When SnFe5 (space group Cmmm) is calculated with r²SCAN, the formation energy is 0.1 eV per atom. When Ba5Ti2Re2O13 (space group Cmcm) is calculated with HSE, the theoretical least direct gap is 1.33 eV, the density is 7.53 g/cm³ and the energy above competing phases is 19 meV/atom. We ran GGA-PBEsol on Pd7Co2V2Li (space group P4/mmm) and found that its volume is 13 Å³ per atom. We ran r²SCAN on VPO5 (space group C2/m) and found that its magnetic moment is 0.0 μB per atom. When PdGaS3 (space group R-3m) is calculated with r²SCAN+rVV10, the volume is 19 Å³ per atom. We ran r²SCAN on HfCo3B2 (space group R-3m) and found that its density is 10.52 g/cm³, its energy above competing phases is 32 meV/atom, its cohesive energy is 5.99 eV/atom and its states at Fermi level is 0.31 per eV per atom. We ran r²SCAN+rVV10 on the (11-22) surface plane of Au2CaSrAs2 (space group P-6m2) and found that its work function is 3.8 eV. When TaON (space group Pca21) is calculated with HSE, the theoretical least direct gap is 2.92 eV, the density is 11.31 g/cm³ and the energy above competing phases is 64 meV/atom. In the lab, TaON (C2/m) shows a smallest direct gap of 2.59 eV (powder, optical). When BiGaO3 (space group R3c) is calculated with HSE, the theoretical band gap is 4.2 eV. We ran r²SCAN on PdMn3 (space group P63/mmc) and found that its bulk modulus is 104 GPa. We ran r²SCAN on CoCeB4 (space group Pbam) and found that its magnetic moment is 0.0 μB per atom. We ran DFT-LDA on the (100) surface plane of rock-salt ThN (space group Fm-3m) and found that its work function is 2.3 eV. In experiments on ThN (Fm-3m), the work function is 3.1 eV. When Al2Fe4O9 (space group P-3c1) is calculated with r²SCAN, the theoretical band gap is 1.4 eV. When InCuBiSe4 (space group C2/m) is calculated with r²SCAN+rVV10, the density is 6.29 g/cm³, the energy above competing phases is 94 meV/atom, the cohesive energy is 3.25 eV/atom and the states at Fermi level is 0.53 per eV per atom. We ran r²SCAN on TiBN2 (space group P21) and found that its volume is 9 Å³ per atom. When Na2Cs3SiP3 (space group Cmce) is calculated with LAK, the volume is 30 Å³ per atom.